Crystal & Space group & System & experimental value & Method & Remark & Result \\
\hline
BiSc$_{2}$Se & #166 & indium atom occupying a scandium lattice site, 1 in every 14 substituted & - & MACE-MPA-0 (machine-learned potential) & - & ΔE$_{sub}$ 2.19 eV \\
BN & P-6m2 & Au substituting for B (site 1 of 2), 3.12% Au & undoped BN (P-6m2): optical gap = 6.04 eV (deep-UV cryogenic micro-photoluminescence of the exciton) & DFT (r2SCAN) & - & calculated widest DOS gap near the Fermi level E$_{F}$ 2.590 eV; calculated E$_{gap}$ (HOMO-LUMO) 0.861 eV \\
Ga$_{2}$In$_{2}$Au$_{7}$ & #12 & - & - & hybrid DFT (HSE06) & - & calculated E$_{gap}$ 0.00 eV \\
Co$_{2}$La$_{3}$Ge$_{4}$ & #12 & - & - & hybrid DFT (HSE06) & doubtful: it includes the strain energy of another functional's geometry & ΔH$_{f}$ -0.59 eV atom⁻¹ \\
Ga$_{2}$AuBa & #63 & (0 0 1) surface plane, thickness t = 10.8 Å & - & DFT (PBEsol) & - & workfunction 3.50 eV \\
MnFeSi & P3m1 & neutral Mn vacancy (8-fold site), 36-atom cell & - & DFT (r2SCAN) & not the ground state; doubtful & mean outward relaxation of the nearest neighbours around the defect -0.150 Å; largest displacement of a host atom 0.183 Å \\
Co$_{3}$Ru & #187 & neutral ruthenium-site vacancy, cell size N$_{atoms}$ = 36 & - & DFT (PBEsol) & doubtful & net magnetic moment of the simulation cell (spin only) 36.66 μB \\
MoPt5Cu4 & P4/mmm & - & - & MACE-MPA-0 (machine-learned potential) & - & atomic volume 14.2 Å³ per atom \\
1T-NiLi$_{2}$O$_{2}$ & - & (0001) surface plane, thickness t = 14.8 Å & - & PBEsol+U & - & maximum local spin moment 1.692 μB \\
CsRbZn2P2 & P-3m1 & (11-20) surface, 6.1 Å film & - & PET-OMAD-S (machine-learned potential) & - & surface energy 0.45 J/m2 \\
ordered Hf$_{0.5}$Zr$_{2.5}$C$_{2}$ & #12 & - & - & MACE-MPA-0 (machine-learned potential) & - & Hill-averaged shear modulus G$_{H}$ 101.8 GPa; VRH Young's modulus 254.7 GPa; Poisson's ratio ν$_{H}$ in the Hill approximation 0.251; v$_{L}$ (polycrystal) 6.459 km s⁻¹; shear sound speed (polycrystalline) 3.725 km s⁻¹; elastic Debye temperature θ$_{D}$ 494.4 K \\
TiVInC & P-3m1 & neutral C vacancy (next to 6 V), 32-atom cell & - & DFT (r2SCAN) & - & mean outward relaxation of the nearest neighbours around the defect -0.101 Å; largest displacement of a host atom 0.103 Å \\
CuPt$_{4}$CoW$_{2}$ & #47 & gold atom occupying a copper lattice site, 1 in every 4 substituted & - & DFT (r2SCAN) & - & near-Fermi-level density of states (DOS, window half-width ≈ 0.4 eV) 0.994 states/eV per atom; net magnetic moment of the simulation cell (spin only) 0.000 μB; maximum local spin moment 1.970 μB \\
litharge (lead(II) oxide) & - & silver atom occupying a lead lattice site, 6.25% Ag-doped & - & PBEsol+D3 & - & net magnetic moment of the simulation cell (spin only) 0.999 μB; maximum local spin moment 0.376 μB \\
BeAg2SnSe4 & I-42m & B substituting for Be, 1 in 4 & - & DFT (r2SCAN) & - & a 5.592 Å; unit cell dimension c 12.49 Å; average of the 4 shortest interatomic distances from the doping site 2.077 Å; change in cell volume per atom -0.225 % \\
Sc$_{2}$SbBi & #57 & (1 0 0) surface plane, thickness t = 8.3 Å & - & rev-vdW-DF2 & - & calculated E$_{gap}$ 0.00 eV \\